Computed values

formula, space group, case, functional, remark, result, expt.
Au2Ga2Te3Se, "C2, monoclinic", -, HSE06 hybrid DFT, doubtful: the gap is so narrow that the bands may be inverted, hole effective mass (harmonic mean over directions) 0.063 mₑ, -
GeSb2Se2Te2, "R-3m, rhombohedral", -, PET-OMat-S (machine-learned potential), -, compression modulus 54 GPa, -
NaLiTe, "P4/nmm, tetragonal", -, MACE-MPA-0 (machine-learned potential), -, G_VRH 14.54 GPa; Hill-averaged Young's modulus 36.62 GPa; second-order elastic constant C11 55.28 GPa; second-order elastic constant C12 5.74 GPa; second-order elastic constant C13 15.18 GPa; second-order elastic constant C33 45.00 GPa, -
CoB, "Cmcm, orthorhombic", -, PBEsol+DMFT, -, largest screened d-shell local moment in the paramagnetic phase 0.106 Bohr magnetons; largest unscreened (instantaneous) d-shell local moment 1.411 Bohr magnetons; quasiparticle mass enhancement factor m*/m_b 1.311, -
Mg2Cd3S3Se2, R3m, +1.5% biaxial strain in the (0001) plane, HSE06 hybrid DFT, without LO-TO splitting, top zone-centre optical mode 360 1/cm, -
Zr2CO, "R-3m, rhombohedral", -, DFT-LDA, without LO-TO splitting, top zone-centre optical mode 655 1/cm, -
LaZn3Si, "I4mm, tetragonal", at the lattice parameters of LaZn3Al, r2SCAN meta-GGA, -, electron-phonon resistivity at 300 K 24.6 uOhm cm, -
Rb4I3BrF4, "Amm2, orthorhombic", uniaxial strain ∥ [001]: +1%, r2SCAN meta-GGA, -, longest F bond length in the first coordination shell 2.941 Å; average strain perpendicular to the loading direction -0.272 %, -
Si4C3Ge, "I-42m, tetragonal", -, TPSS, doubtful: the gap is so narrow that the bands may be crossed or inverted, theoretical band gap 0.11 eV, -
Ta2Ti3C2N3, P3m1, on the lattice of Ta2Mo3C2N3, HSE06 hybrid DFT, -, DOS near E_F (about ±0.2 eV) 0.322 states/eV per atom; spin polarisation in the vicinity of the Fermi level 49.25 %; largest local magnetic moment (spin contribution) 0.612 Bohr magnetons, -
1T-NbSe2, -, under 2 GPa pressure, rVV10, -, V/N 21.7 Å^3/atom, NbSe2 (P-6m2) at ambient pressure: volume = 21.56 Å³/atom (diffraction)
Sc2HfZrN2O4, "C2, monoclinic", -, r2SCAN meta-GGA, -, "lowest Γ-point phonon frequency excluding acoustic modes (imaginary reported as negative) 38.35 1/cm; average high-frequency dielectric constant 5.751; n_avg (long-wavelength limit, mean over directions) 2.398", -
ZrTiSnSe6, "P3m1, trigonal", uniaxial strain ∥ [0001]: +1%, rVV10, -, V/N 25.5 Å^3/atom, -
NiAsTe, "P3m1, trigonal", -, r2SCAN+rVV10, -, compression modulus 57 GPa, -
ordered Cs0.75K0.25H, "Pm-3m, cubic", -, GGA-PBEsol, -, compression modulus 11 GPa, -
CsLiSeO4, F-43m, -, MACE-MPA-0+D3(BJ) (machine-learned potential), -, G_VRH 13.57 GPa; Hill-averaged Young's modulus 35.58 GPa; second-order elastic constant C11 40.73 GPa; second-order elastic constant C12 26.74 GPa; second-order elastic constant C44 21.10 GPa; Poisson's ratio from the Hill-averaged bulk and shear moduli 0.311, -
Zr3Nb3Ir2, "R32, rhombohedral", -, MACE-MPA-0 (machine-learned potential), -, G_VRH 38.04 GPa; Hill-averaged Young's modulus 106.6 GPa; second-order elastic constant C11 229.2 GPa; second-order elastic constant C12 151.2 GPa; second-order elastic constant C13 161.7 GPa; second-order elastic constant C33 215.9 GPa, -
Ag3PdAl3, "I4mm, tetragonal", -, r2SCAN meta-GGA, -, V/N 15.9 Å^3/atom, -
W2RuIr, I4/mmm, -, r2SCAN meta-GGA, -, ρλ perpendicular to the c-axis 5.121 10⁻¹⁶ Ω m²; ρλ along the c-axis 8.845 10⁻¹⁶ Ω m², -
TiNbSiC, P-6m2, on the lattice of TiNbGaC, LDA (VWN), -, DOS near E_F (about ±0.2 eV) 0.500 states/eV per atom, -
SrZnO2, Pnma, at 12 GPa, GGA-PBEsol, -, theoretical band gap 2.18 eV, "SrZnO2 (Pnma): band gap = 3.95 eV (nanostructure, optical absorption edge)"
CdMg2STe2, "C222, orthorhombic", -, DFT-LDA, doubtful: it includes the strain energy of another functional's geometry, formation energy per atom -0.76 eV per atom, -
Nb3Ru, Fm-3m, -, GGA-PBEsol, -, DOS near E_F (about ±0.2 eV) 0.567 states/eV per atom; average electron speed at the Fermi level 5.317 10⁵ m/s; orientationally averaged unscreened plasma frequency 5.937 eV; orientationally averaged ρλ figure of merit 9.543 10⁻¹⁶ Ω m², -
Au3InSb2, "I4/mmm, tetragonal", -, vdW-DF3-opt2, doubtful: it includes the strain energy of another functional's geometry, formation energy per atom -0.08 eV per atom, -
Ca2Pd3In, R-3m, -, MACE-MPA-0 (machine-learned potential), -, lowest Γ-point phonon frequency excluding acoustic modes (imaginary reported as negative) 59.17 1/cm, -
MgCd4Te5, I-4m2, -3% biaxial strain in the (001) plane, GGA-PBEsol, without LO-TO splitting, top zone-centre optical mode 282 1/cm, -
TiNbAu, "P4/nmm, tetragonal", -, DFT-LDA, -, DOS near E_F (about ±0.2 eV) 0.925 states/eV per atom, -
PdPtSb2, P-3m1, -, PBEsol+DMFT, -, largest screened d-shell local moment in the paramagnetic phase 0.018 Bohr magnetons; largest unscreened (instantaneous) d-shell local moment 0.713 Bohr magnetons; quasiparticle mass enhancement factor m*/m_b 1.010, -
Ba4Cd2Bi3As, Cm, -, HSE06 hybrid DFT, -, hole effective mass (harmonic mean over directions) 0.233 mₑ; ΔH_mix relative to Ba2CdBi2 (Cmc21) and Ba2CdAs2 (Cmc21) 6.664 meV/atom, -
ZrFeNiSi2, "I-4m2, tetragonal", -, optPBE-vdW, -, lowest Γ-point phonon frequency excluding acoustic modes (imaginary reported as negative) 155.7 1/cm, -
RbNa2SbO4, "I-42m, tetragonal", +1% (001) biaxial strain, r2SCAN meta-GGA, -, "lowest Γ-point phonon frequency excluding acoustic modes (imaginary reported as negative) 105.4 1/cm; average high-frequency dielectric constant 2.701; n_avg (long-wavelength limit, mean over directions) 1.644; double refraction (n_e − n_o) 0.016", -
SbFeO3, "Pm, monoclinic", -, r2SCAN meta-GGA, not the ground state, largest local magnetic moment (spin contribution) 3.847 Bohr magnetons, -